Computed values

crystal & space group & experiment & method & result \\
\hline
orthorhombic Mg$_{3}$Hf$_{2}$Ni$_{2}$ & No. 65 & - & r²SCAN & cell volume per atom 18.8 Å³ per atom \\
orthorhombic Sr$_{3}$AlSb$_{3}$ & No. 64 & - & r²SCAN+rVV10 & electric field gradient V$_{zz}$ at Al -0.72 ×10²¹ V/m²; EFG asymmetry (Al) 0.41; magnitude of C$_{Q}$(Al) 2.54 MHz; highest NQR transition frequency for Al 0.739 MHz \\
cubic CaPd$_{3}$O$_{4}$ & No. 223 & band gap 0.12 eV (NaPt3O4-type, optical spectroscopy) & HSE & theoretical band gap 0.34 eV \\
orthorhombic LaCuZn & No. 51 & - & r²SCAN & bare conduction-electron plasma energy E$_{p}$ 4.16 eV; unscreened plasma energy (minimum over polarisation directions) 3.83 eV; lowest volume plasmon energy E$_{p}$ 11.94 eV; −ε$_{1}$/ε$_{2}$ at 633 nm 1.1; fraction of incident sunlight absorbed by an opaque specimen 31 %; visible light transmission (VLT) through a 10 nm film 38 % \\
tetragonal CaTiIr$_{2}$Ga & No. 119 & - & r²SCAN & magnitude of C$_{Q}$(Ti) 5.90 MHz; highest NQR transition frequency for Ti 1.27 MHz; electric field gradient V$_{zz}$ at Ga 2.09 ×10²¹ V/m²; EFG asymmetry (Ga) 0.00; magnitude of C$_{Q}$(Ga) 8.63 MHz; highest NQR transition frequency for Ga 4.32 MHz \\
hexagonal Mg$_{7}$Cu & No. 187 & - & r²SCAN & C11 80.7 GPa; C12 31.0 GPa; C13 26.3 GPa; C33 80.9 GPa; C44 28.4 GPa \\
orthorhombic YTaO$_{2}$(TeO$_{3}$)$_{2}$ & No. 64 & - & r²SCAN & Ta–O nearest-neighbor distance 1.85 Å; Te–O nearest-neighbor distance 1.86 Å; Y–O nearest-neighbor distance 2.32 Å \\
orthorhombic Ti$_{2}$VIr & No. 40 & - & r²SCAN & Ti 3d PDOS at E$_{F}$ (states/eV/Ti atom) 0.82; V 3d PDOS at E$_{F}$ (states/eV/V atom) 1.07; Ir 5d PDOS at E$_{F}$ (states/eV/Ir atom) 0.29 \\
monoclinic Nb$_{3}$Se$_{4}$ & No. 12 & - & r²SCAN & DOS at E$_{F}$ 0.24 per eV per atom \\
rhombohedral Ba$_{3}$As & No. 166 & - & r²SCAN+rVV10 & electric field gradient V$_{zz}$ at As 3.05 ×10²¹ V/m²; EFG asymmetry (As) 0.00; magnitude of C$_{Q}$(As) 22.9 MHz; highest NQR transition frequency for As 11.5 MHz \\
monoclinic FrRbSnO$_{3}$ & No. 15 & - & r²SCAN & m$_{e}$* 0.37 m0 \\
MoPd4 & I4/m & - & r²SCAN & average imaginary part of the interband relative permittivity (800–2500 nm) 54 \\
tetragonal Zr$_{2}$TaPd & No. 123 & - & r²SCAN & mean Bader atomic volume of zirconium 15.6 Å^3; mean Bader atomic volume of tantalum 23.5 Å^3; mean Bader atomic volume of palladium 22.8 Å^3 \\
hexagonal Sc$_{6}$FeGa$_{2}$ & No. 189 & - & r²SCAN & product of resistivity and electron mean free path along the least favourable axis 72.7 ×10⁻¹⁶ Ω m²; degree of transport spin polarisation -13 % \\
monoclinic Ca$_{2}$HfTaN$_{4}$ & No. 10 & - & r²SCAN & real part ε$_{1}$ of the complex permittivity for 633 nm light 2.9; imaginary part of the dielectric function at 633 nm 0.84 \\
orthorhombic Sr$_{3}$BiP & No. 62 & - & r²SCAN+rVV10 & E$_{f}$ -1.22 eV per atom \\
RhSn & P63/mmc & - & r²SCAN & imaginary part of the interband dielectric function at 3 eV 7.2; imaginary part of the interband dielectric function at 5 eV 11 \\
BaSr2CrF8 & P-1 & - & r²SCAN+U & electron DOS effective mass 13 m0; effective density of states in the conduction band at 300 K 1.2e+21 cm^-3; energy difference from the first conduction band to the next with the same spin 0.50 eV; exchange splitting between the conduction band minima of the two spin channels 0.35 eV; effective mass (holes) 26 m0; density of states effective mass of holes 12 m0 \\
orthorhombic Ti$_{2}$NbP & No. 63 & - & r²SCAN & real part ε$_{1}$ of the complex permittivity for 633 nm light 2.1; imaginary part of the dielectric function at 633 nm 21 \\
Ba6Pd2P & Pnnm & - & r²SCAN & ⟨q$_{Bader}$⟩(Ba) 0.90 e; ⟨q$_{Bader}$⟩(Pd) -1.73 e; ⟨q$_{Bader}$⟩(P) -1.93 e \\
CuP2O6 & C2/c & - & r²SCAN & electron effective mass along [100] 5.1 m0; electron m* (∥ b) 6.7 m0 \\
tetragonal Ti$_{2}$NiAl & No. 123 & - & r²SCAN & Ti–Ni nearest-neighbor distance 2.62 Å; nearest-neighbour spacing d(Al–Al) 2.76 Å \\
tetragonal NiRh$_{6}$Ir & No. 123 & - & r²SCAN & unsigned on-site spin magnetic moment (Ni, w/ SOC) 0.88 μ_B \\
hexagonal Ca$_{2}$NiCuP$_{2}$ & No. 187 & - & r²SCAN & DOS at E$_{F}$ 0.28 per eV per atom \\
triclinic C$_{8}$H$_{6}$BCl$_{2}$N & No. 2 & - & r²SCAN+rVV10 & E$_{f}$ -0.08 eV per atom \\
monoclinic Ca$_{5}$FeO$_{6}$ & No. 12 & - & HSE & theoretical smallest direct band-gap energy E$_{g}$,dir 3.46 eV \\
La8Co3Ni2 & C2/m & - & r²SCAN & mean Bader atomic volume of lanthanum 30.1 Å^3; mean Bader atomic volume of cobalt 25.6 Å^3; mean Bader atomic volume of nickel 26.7 Å^3 \\
BaAu2GaSn & I-4m2 & - & r²SCAN & mean Bader atomic volume of barium 26.6 Å^3; mean Bader atomic volume of gold 28.0 Å^3; mean Bader atomic volume of gallium 18.8 Å^3; mean Bader atomic volume of tin 23.0 Å^3 \\
monoclinic Rb(NH$_{3}$)$_{2}$Se & No. 15 & - & r²SCAN+rVV10 & imaginary part of the interband dielectric function at 0.5 eV 0.01; imaginary part of the interband dielectric function at 0.75 eV 0.00; imaginary part of the interband dielectric function at 1 eV 0.00; imaginary part of the interband dielectric function at 1.25 eV 0.00; imaginary part of the interband dielectric function at 1.5 eV 0.00; imaginary part of the interband dielectric function at 2 eV 0.04 \\
Eu2AlTiO6 & P21/c & - & r²SCAN & cell volume per atom 11.1 Å³ per atom \\
rhombohedral HgP & No. 166 & - & r²SCAN+rVV10 & cohesive energy per atom 2.12 eV per atom; mass density 8.35 g/cm³; formation energy with SOC 0.049 eV per atom \\
orthorhombic VOCl & No. 59 & - & r²SCAN+U+rVV10 & mean Bader atomic volume of vanadium 8.5 Å^3; mean Bader atomic volume of oxygen 12.1 Å^3; mean Bader atomic volume of chlorine 28.6 Å^3 \\